| compound | space group | system | theory | remark | result | experimental value |
|---|---|---|---|---|---|---|
| RuCuAg(1 0 0) surface | I4mm | 6.6 Å film | PET-OMAD-S (machine-learned potential) | - | E<sub>surf</sub> 1.7 J m⁻² | - |
| Al<sub>5</sub>GaAs<sub>4</sub>Sb<sub>2</sub> | Cm | - | r²SCANh | - | calculated energy gap 1.8 eV | - |
| tetrasodium silicate | P-1 | - | GGA-PBEsol | - | cell parameter a 5.587 Å; lattice parameter b 5.589 Å; cell length c 8.454 Å; ρ 2.639 g/cc; average nearest-neighbor distance ⟨d<sub>NN</sub>⟩ 1.953 Å; mean separation ⟨d⟩ between silicon and its 4 closest neighbors 1.667 Å | a = 5.576 Å (on the paper's own axes), density = 2.5 g/cm³ |
| Sc3B5N8 | Cm | - | r²SCAN | - | mean separation ⟨d⟩ between scandium and its 4 closest neighbors 2.185 Å | - |
| marcasite-type copper diselenide(1 0 0) surface | - | 12.7 Å film | PBE+D3(BJ) | - | vacuum work function 5.0 eV | - |
| Sc4AlInN6 | C2/m | - | HSEsol | - | calculated energy gap 2.0 eV | - |
| TiVO4 | P-421m | (100) surface, 9.1 Å film | WC | doubtful: it includes the strain energy of another functional's geometry | E<sub>surf</sub> 0.8 J m⁻² | - |
| Ta<sub>2</sub>CN | P4/mmm | - | LDA | - | density of states N(E) averaged over approximately E<sub>F</sub> ± 0.4 eV 0.370 states/eV per atom | - |
| WMo<sub>2</sub>AlN<sub>4</sub>(0 1 0) surface | Cm | 7.7 Å film | r²SCAN+SOC | doubtful: it includes the strain energy of another functional's geometry | E<sub>surf</sub> 1.5 J m⁻² | - |
| AlB2-type yttrium diboride | P6/mmm | Sc on the Y site, 1 in 8 | r²SCAN | - | substitutional energy -0.5 eV | - |
| CaZrCo4Si4 | C2/m | (010) surface, 5.7 Å film | GGA-PBE | - | density of states N(E) averaged over approximately E<sub>F</sub> ± 0.2 eV 0.765 states/eV per atom | - |
| rock-salt titanium(III) nitride(1 1 0) surface | - | 13.4 Å film | GGA-PBE | - | density of states N(E) averaged over approximately E<sub>F</sub> ± 0.2 eV 0.413 states/eV per atom | - |
| ordered PbS<sub>0.6</sub>Se<sub>0.4</sub> | C2/m | neutral Pb monovacancy (site 3 of 3), 30-atom cell, from the pure elements | LDA | doubtful: it includes the strain energy of another functional's geometry | formation energy 2.5 eV | - |
| MnPS3 | C2/m | sheet, 1 layer | LDA | not the ground state | net spin moment 1.0 μB per atom | - |
| MgS | - | (001) film, about 10 Å thick | HSE06@PBE | - | ionization energy 6.2 eV | - |
| Y<sub>2</sub>TeO<sub>6</sub> | R-3 | neutral Y monovacancy, 36-atom cell, from the pure elements | GGA-PBEsol | - | formation energy 13.8 eV | - |